Simulation summary

Crystal, Symmetry, System, experiment, Functional, Remark, Result
tetragonal NaBTiO4, I-4, -, -, HISS, -, theoretical band-gap energy 6.74 eV
cubic BaSiF6, Fm-3m, "(001) face, d_slab = 12.8 Å", -, DFT-PBEsol, -, specific surface energy 0.26 J m⁻²
orthorhombic Ti4N, Cmmm, "fluorine incorporated on the nitrogen sublattice (F_N), 1/6 substitution", -, r²SCAN+D3(BJ)-ATM, -, substitution energy E_sub 0.21 eV
tetragonal Ba4P2S, I4_1/amd, "antimony incorporated on the phosphorus sublattice (Sb_P), 1/8 substitution", -, DFT-PBEsol, -, substitution energy E_sub 0.34 eV
rhombohedral InGeTe, R-3m, -, -, optB86b-vdW, doubtful: it includes the strain energy of another functional's geometry, formation energy -0.15 eV atom⁻¹
monoclinic Hg9BeMg2S6Te6, Cm, -, -, DFT (LDA), doubtful: it includes the strain energy of another functional's geometry, ΔH_mix relative to BeHg3S2Te2 (R3m) and MgHg3S2Te2 (R3m) -6.305 meV per atom
monoclinic AlIn2N2P, Pm, -, -, DFT-PBEsol, -, electronic DOS in a window of about ±0.4 eV centered on the Fermi energy 0.065 states/eV per atom
monoclinic Sn3Pb2MgTe6, C2/m, -, -, PET-MAD-S 1.6 (machine-learned potential), -, shear modulus (VRH average) 20.71 GPa; E_Hill 52.44 GPa; VRH Poisson's ratio 0.266
W2Mo5, I4/mmm, "neutral W-on-Mo antisite (next to 8 W), 35-atom cell", -, DFT-r2SCAN, -, electronic DOS in a window of about ±0.4 eV centered on the Fermi energy 0.540 states/eV per atom
monoclinic Sr4GeTeI2, P2/m, "antimony incorporated on the germanium sublattice (Sb_Ge), 1/4 substitution", -, DFT-r2SCAN, -, unit cell dimension a 8.298 angstrom; unit cell dimension b 4.756 angstrom; unit-cell parameter c 8.312 angstrom; mean dopant-site bond length (CN = 6) 3.251 angstrom; change in average atomic volume -0.538 %
cubic Mo3W, Fm-3m, "(110) face, d_slab = 4.4 Å", -, DFT-PBEsol, -, specific surface energy 3.11 J m⁻²
rhombohedral BiTlLiCs, R3m, "(11-20) face, d_slab = 7.3 Å", -, BEEF-vdW, -, conduction band minimum below the vacuum level 2.82 eV
triclinic Sb2SnSe5, P1, "neutral missing selenium atom (v_Se) (site 1 of 5), supercell size: 32 atoms", -, HSE06+D3(BJ), -, theoretical largest energy gap near the Fermi level 1.459 eV; theoretical gap between the highest occupied and lowest unoccupied levels 1.459 eV
cubic Ag2YLa, Fm-3m, "(110) face, d_slab = 5.2 Å", -, DFT-r2SCAN, -, vacuum work function 2.95 eV
low-temperature orthorhombic NaCN, Pmmn, "(001) face, d_slab = 14.6 Å", -, DFT-PBEsol, -, specific surface energy 0.48 J m⁻²
monoclinic Ga3InAs2Sb2, Cm, -, -, DFT-PBEsol, -, average volume per atom 27.0 Å^3/atom
monoclinic AsSeCl, C2/m, -, -, PET-OMat-S+D3(BJ) (machine-learned potential), -, formation energy -0.49 eV atom⁻¹
Zr3PdNiCuAl3, P-6, "neutral Ni-on-Zr antisite, 27-atom cell", -, DFT-r2SCAN, -, electronic DOS in a window of about ±0.4 eV centered on the Fermi energy 0.607 states/eV per atom
trigonal NbS, P3m1, "lead incorporated on the niobium sublattice (Pb_Nb), 1/18 substitution", -, DFT-r2SCAN, -, electronic DOS in a window of about ±0.4 eV centered on the Fermi energy 0.603 states/eV per atom
rhombohedral Cu3Pt5, R-3m, -, -, DFT (LDA), -, electronic DOS in a window of about ±0.4 eV centered on the Fermi energy 0.717 states/eV per atom
trigonal Ni2Cu2Ca3As4, P-3m1, "neutral missing copper atom (v_Cu), 33-atom simulation cell, with respect to the elemental phases", -, DFT (LDA), doubtful: it includes the strain energy of another functional's geometry, defect formation energy 0.58 eV
monoclinic Pb2Zn2KRb3, Pm, -, -, DFT-HSE06, -, average volume per atom 40.7 Å^3/atom
cubic AuBa2Sb, Fm-3m, "neutral missing antimony atom (v_Sb), supercell size: 32 atoms", -, GAM, doubtful, net μ_spin per cell 0.244 μB; maximum spin magnetic moment on a single atom 0.003 μB
Cu3Au-type Ir3Hf, -, -, bulk modulus 297.9 GPa (sound velocity), SevenNet-0 (machine-learned potential), -, compression modulus 277 GPa
cubic Nb5Ta, F-43m, -, -, DFT-HSE06, -, theoretical band-gap energy 0.00 eV
tetragonal SnHfO4, I-4m2, "neutral missing tin atom (v_Sn), supercell size: 30 atoms", -, PBEsol+SOC, -, net μ_spin per cell 3.994 μB; maximum spin magnetic moment on a single atom 0.572 μB; maximum magnitude of the site-projected orbital moment 0.007 μB
trigonal SnPb2S2Te, P3m1, -, -, DFT-HSE06, -, unit cell dimension a 4.308 angstrom; unit-cell parameter c 21.11 angstrom
monoclinic Cd5S3Te2, Cm, "chlorine incorporated on the sulfur sublattice (Cl_S) (site 3 of 3), 1/9 substitution", "CdS0.6Te0.4 (alloy): optical gap 1.54 eV (film, direct allowed transition, Tauc plot)", DFT-HSE06, -, theoretical largest energy gap near the Fermi level 1.159 eV; theoretical gap between the highest occupied and lowest unoccupied levels 0.000 eV
triclinic Y5CS5, P-1, "neutral carbon self-interstitial (C_i), supercell size: 33 atoms", -, DFT (LDA), -, electronic DOS in a window of about ±0.4 eV centered on the Fermi energy 0.151 states/eV per atom
orthorhombic AlNb3C, Cmcm, -, -, DFT-r2SCAN, -, electronic DOS in a window of about ±0.4 eV centered on the Fermi energy 0.431 states/eV per atom
trigonal FeZr3Hf3Se2, P31m, -, -, PET-OMat-S (machine-learned potential), -, average volume per atom 19.2 Å^3/atom
tetragonal Fe2Cd25S27, I4mm, middle dopant pair, -, DFT-r2SCAN, "doubtful: the moment doesn't fit the electron count, so bands are partly filled on this k-mesh", net μ_spin per cell 8.248 μB; maximum spin magnetic moment on a single atom 3.568 μB